Simulation summary

antiperovskite Mg3NAs (Pm-3m), at 2.5 GPa by hybrid DFT (HSE06) -> mean atomic volume 14 Å3/atom
rhombohedral LaAlO3, +2.25% shear deformation between [1-100] and [11-20] by QSGW -> calculated bandgap energy 6.1 eV [measured: unstrained LaAlO3 (R-3c): band gap = 5.6 eV (single crystal, optical measurement)]
Pt3ZrS5Te3 (P3m1, no. 156) by r2SCAN+D3(BJ) -> E_form -0.7 eV atom⁻¹
YScIn2N4 (R3m, no. 160), under uniaxial strain of -2% in the [0001] direction by DFT (PBEsol) -> mean atomic volume 13 Å3/atom